Simulation summary

r²SCAN+rVV10 run on cesium thallium antimonide Cs2TlSb7 (P-1) finished: elastic shear modulus = 3 GPa, Young's modulus = 7 GPa
DFT (r2SCAN) run on Sr2Si5N8 (Pmn21) finished: elastic shear modulus = 97 GPa, Young's modulus = 245 GPa
DFT (r2SCAN) run on ScTi4C4O (P4/nmm) finished: elastic shear modulus = 170 GPa, Young's modulus = 409 GPa
r²SCAN+rVV10 run on zirconium sulfide Zr2S3 (R-3m) finished: elastic shear modulus = 28 GPa, Young's modulus = 71 GPa
DFT (PBEsol) run on AlB2-type TaB2 (P6/mmm) finished: elastic shear modulus = 215 GPa, Young's modulus = 527 GPa [lab value: shear modulus 228 GPa (powder), Young's modulus 478 GPa (ceramic, 298 K, extrapolated to zero porosity)]
r²SCAN+rVV10 run on NaAgGaAlO4 (P21) finished: elastic shear modulus = 34 GPa, Young's modulus = 92 GPa
DFT (r2SCAN) run on MgAl2GeAs4 (Pmn2_1) finished: elastic shear modulus = 36 GPa, Young's modulus = 91 GPa
DFT (r2SCAN) run on Y4Ga2N (I4/mmm) finished: elastic shear modulus = 42 GPa, Young's modulus = 107 GPa